First-principles data

- intermetallic Mg<sub>2</sub>Ni<sub>3</sub>PdAl<sub>2</sub> (I4mm): PET-OMat-S (machine-learned potential) formation enthalpy -0.53 eV/atom
- Al<sub>6</sub>PAs<sub>3</sub>Sb<sub>2</sub> (P3m1): r2SCAN CBM effective mass 0.18 m₀
- scandium indium nitride (ScInN<sub>2</sub>) (C2/m), [001] axis strained uniaxially by +2.4%: DD-RSH-CAM computed smallest valence-to-conduction band gap at the same k-point 2.558 eV
- intermetallic TiRh<sub>2</sub>Al<sub>3</sub> (P4/mmm), +0.75% (001) biaxial strain: HISS D(E) averaged from about 0.2 eV below to about 0.2 eV above E<sub>F</sub> 0.260 states/eV per atom, elastic strain energy 1.667 meV atom⁻¹, mean in-plane stress (negative in compression) 2.260 GPa
- lanthanum aluminum selenide (LaAlSe<sub>2</sub>) (P2<sub>1</sub>): PBE0 computed VBM–CBM gap 1.22 eV
- Li<sub>4</sub>SSe (R-3m): ωB97X computed smallest valence-to-conduction band gap at the same k-point 9.189 eV
- potassium gallium telluride (KGaTe<sub>2</sub>) (I4/mcm): r2SCAN softest optical mode frequency at q = 0 (negative if unstable) 60.67 1/cm
- lead aluminum tantalum oxide (Pb<sub>2</sub>AlTaO<sub>6</sub>) (Fm-3m): WC harmonic average of the effective mass of holes over crystal directions 0.434 m₀, modulus of rigidity (Hill average) 99.64 GPa, polycrystalline Young's modulus (Hill) 253.4 GPa, elastic modulus C<sub>11</sub> 292.8 GPa, elastic modulus C<sub>12</sub> 131.3 GPa
- zinc thioaluminate (P-42m): DD-RSH-CAM computed smallest valence-to-conduction band gap at the same k-point 4.609 eV
- AlN (Fm-3m), -1% biaxial strain in the (111) plane: N12 mean atomic volume 7.9 Å^3/atom; vs experiment: unstrained AlN (P63mc): volume 10.43 Å³/atom (diffraction)
- SrZrSeO<sub>6</sub> (P312), using the SrZrTeO<sub>6</sub> cell parameters: AM05 computed smallest valence-to-conduction band gap at the same k-point 1.871 eV
- monocalcium aluminate (P2<sub>1</sub>/m), -1.6% (001) biaxial strain: rigid-ion Morse (force field) mean atomic volume 10.0 Å^3/atom; vs experiment: unstrained CaAl2O4 (P21/c): volume 12.73 Å³/atom (diffraction)